First-principles data

As measured, FeNi2 (awaruite, Pm-3m) has a density of 8.1 g/cm³ (natural mineral, specific gravity, minor Co, S and SiO2). With DFT-PBE, we obtain for FeNi2 (I4/mmm, No. 139) an a of 2.515 angstrom, a c of 10.59 angstrom, a calculated density of 8.585 g/cc, an average nearest-neighbour interatomic distance of 2.503 angstrom and a minimum atomic pair distance r_min of 2.503 angstrom. With r²SCAN+SOC, we obtain for In4Te3 (R-3m, No. 166) a DOS within ~0.4 eV of EF of 0.406 states/eV per atom. With RPBE+U, we obtain for a (010)-oriented surface of MgZn2O3 (Imm2, No. 44) (slab thickness = 19.6 Å) (remark: doubtful: it includes the strain energy of another functional's geometry) a surface energy of 0.79 J/m². With DFT-PBEsol, we obtain for a (110) slab of NiAl (around 12 angstroms thick, outermost aluminum swapped out for tin) an average nearest-neighbour interatomic distance of 2.463 angstrom, a thickness excluding van der Waals radii of 11.05 angstrom and a shortest interatomic distance between a substituted site and the remainder of the film of 2.548 angstrom. Measurements on ZrGeTe4 (Cmc21) find a volume of 29.04 Å³/atom (150 K, diffraction). With MACE-MPA-0 (machine-learned potential), we obtain for ZrGeTe4 (Cmc21) an average volume per atom of 33.2 Å^3/atom. With DFT-PBE, we obtain for a (110)-oriented surface of CoFe (Pm-3m, No. 221) (slab thickness = 9.9 Å) a magnetic moment per atom of 2.23 μ_B/atom. With DFT-PBEsol, we obtain for the (010) surface of In2Sn (C2/m) (8.4 Å film) a surface energy of 0.52 J/m². With PBE+D3, we obtain for Li2ZnSiGeO6 (P2) a formation enthalpy of -2.04 eV/atom. With DFT-PBEsol, we obtain for the (10-11) surface of GeSb2Te4 (R-3m) (11.0 Å film) a theoretical electronic band gap of 0.00 eV. With DFT-PBE, we obtain for HfNbTi2O8 (Cmm2, No. 35) a magnetic moment per atom of 0.08 μ_B/atom. Measurements on SbAsS3 (amorphous) find an optical gap of 1.93 eV (film, 298 K, indirect allowed Tauc fit, as-prepared, optical transmission). Calculations on SbAsS3 (Pmn21) with GLLB-SC yield a theoretical electronic band gap of 1.69 eV. Calculations on a (110)-oriented surface of MoFeCuMg (P4mm, No. 99) (slab thickness = 3.7 Å) with RPBE yield a magnetic moment per atom of 0.66 μ_B/atom. Calculations on a (11-20)-oriented surface of Cd2HgS2Te (P3m1, No. 156) (slab thickness = 4.3 Å) with DFT-r2SCAN yield an average nearest-neighbour interatomic distance of 2.525 angstrom, a slab thickness d between the centres of the outermost atoms of 3.218 angstrom and a minimum atomic pair distance r_min of 2.467 angstrom. Calculations on a (010) slab of Ti2GaSi (≈10-Å-thick layer with the outermost Ga substituted by Al, indices in the ordered crystal's lattice basis) with DFT-PBE yield an average nearest-neighbour interatomic distance of 2.552 angstrom, a thickness excluding van der Waals radii of 9.840 angstrom and a shortest interatomic distance between a substituted site and the remainder of the film of 2.540 angstrom. Calculations on TiCoSi (P-62m, No. 189) with LAK yield a DOS within ~0.4 eV of EF of 0.597 states/eV per atom. With DFT-PBEsol, we obtain for Au substituting for Cd (site 3 of 6) in Cd6S3SeTe2 (P3m1) (1 in 18) (remark: doubtful) a mean distance between the dopant and its 4 nearest neighbours of 2.557 angstrom. With WC, we obtain for ordered Sn0.5Ge0.5O2 (P2, No. 3) (remark: doubtful: it includes the strain energy of another functional's geometry) a formation enthalpy of -1.48 eV/atom. Calculations on the (100) surface of LaScAl2O6 (Imm2) (10.7 Å film) with DFT-r2SCAN (remark: doubtful: the cells may differ in a second way, such as a distortion that only some of them made, so their differences needn't come from the stated change) yield an electron affinity (EA) of 1.71 eV. Calculations on a neutral Ta vacancy (3-fold site) in TaN (P-62m) (36-atom cell) with DFT-PBE yield an average outward displacement of the defect's nearest neighbors of 0.036 angstrom and a largest displacement magnitude among host-lattice atoms of 0.036 angstrom. Calculations on the (11-20) surface of PdNiBiSb (P3m1) (8.3 Å film) with DFT-PBE yield a surface energy of 0.71 J/m². With DFT-PBE, we obtain for an isolated sheet of Sn2SeSO8 (remark: doubtful) a VBM depth below vacuum of 7.57 eV. Calculations on LuYIr6BC3 (P-6m2, No. 187) with RPBE yield an average volume per atom of 13.4 Å^3/atom. In the lab, Cu2As (P4/nmm) shows a = 3.788, c = 5.942 Å. With DFT-PBEsol, we obtain for Cu2As (P4/nmm) an a of 3.750 angstrom, a c of 5.855 angstrom, a calculated density of 8.147 g/cc, an average nearest-neighbour interatomic distance of 2.450 angstrom and a minimum atomic pair distance r_min of 2.410 angstrom. As measured, GaSb (F-43m) has a bulk modulus of 56.5 GPa. Calculations on GaSb with PET-OMAD-S (machine-learned potential) yield a bulk modulus of 48 GPa.